Simulation summary

[DFT (LDA)] Ca2AsI (space group R-3m): c33 = 57.25 GPa, c44 = 23.37 GPa, isotropic Poisson ratio (VRH) = 0.242, polycrystalline longitudinal sound velocity = 4.121 km/s, vt (polycrystal) = 2.405 km/s, θD from the mean sound velocity = 260.0 K
[DFT-HSE06] Hf₂Mg₂AsP₃ (space group Pm): N(E) within ~0.4 eV of EF = 0.101 states/eV per atom, mixing energy relative to MgHfAs₂ and MgHfP₂ in the R3̄m structure = 4.010 meV atom⁻¹
[DFT-PBEsol] Co₄LuYCa₂Ge₄ (space group C2/m): mean interatomic distance between yttrium and its 12 nearest neighbouring atoms = 2.871 Å, mean interatomic distance between lutetium and its 12 nearest neighbouring atoms = 2.854 Å
[DFT-HSE06] AuGeAs₂ (space group C2/m), 20 GPa: atomic volume = 16.8 Å³/atom
[DFT-PBEsol] SnNiPtLa (space group R3m): heat of formation = -0.70 eV per atom
[DFT-PBEsol] Pt2Cu5Ni (space group I4/mmm), -1% biaxial strain in the (100) plane (remark: doubtful: the average over energy may be far from the value at the Fermi level itself, and can even change the other way): N(E) within ~0.2 eV of EF = 0.784 states/eV per atom
[rVV10] BiBr₃ (space group C2/m), (001) in-plane biaxial strain of +0.5%: min. optical phonon freq. at Γ (imag. as negative) = 33.29 cm⁻¹
[DFT-PBEsol] LaPdNiZn (space group R3m): heat of formation = -0.51 eV per atom
[DFT (LDA)] Al₄CdMgO₈ (space group F4̄3m): calculated VBM–CBM gap = 3.62 eV
[DFT-r2SCAN] Pd₂PtZr (space group P4/mmm): N(E) within ~0.2 eV of EF = 0.268 states/eV per atom, average Fermi velocity = 3.069 10⁵ m/s, polarization-averaged intraband plasma energy = 2.612 eV, basal-plane Drude plasma energy ħω_p = 2.656 eV, intraband plasma frequency ωp (E ∥ c) = 2.521 eV, product of resistivity and electron mean free path, averaged over directions = 43.50 10⁻¹⁶ Ω m²
[DFT-PBEsol] BC8 Si (remark: metallic, and in good metals electrons carry most of the heat; the lattice part leaves out scattering by electrons, so may be too high): min. optical phonon freq. at Γ (imag. as negative) = 149.4 cm⁻¹, Tr(κL)/3 at room temperature = 14.49 W/m-K, directionally averaged lattice thermal conductivity at room temperature without isotope scattering = 14.71 W/m-K [expt.: thermal conductivity = 20 W/(m K) (polycrystal, 300 K, measured total)]
[DFT-r2SCAN] PdRh₂Ti₃ (space group P4/mmm): heat of formation = -0.72 eV per atom
[DFT-PBEsol] Mn₂B (space group I4/mcm), fixed Co₂B cell: min. optical phonon freq. at Γ (imag. as negative) = 198.6 cm⁻¹
[WC] HgSr₂O₂Br₂ (space group C2/m): atomic volume = 22.8 Å³/atom
[DFT-HSE06] FeInAl2 (space group I4/mmm) (remark: doubtful): arithmetic mean of the Voigt and Reuss shear moduli = 28.01 GPa, Young's modulus E in the Hill approximation = 75.88 GPa, c11 = 140.7 GPa, c12 = 63.33 GPa, c13 = 55.14 GPa, c33 = 154.2 GPa
[r2SCAN+D3(BJ)] BSeF (space group R3m): a-axis length = 3.273 Å, D_calc = 3.821 g/cm3, mean nearest-neighbor separation = 1.600 Å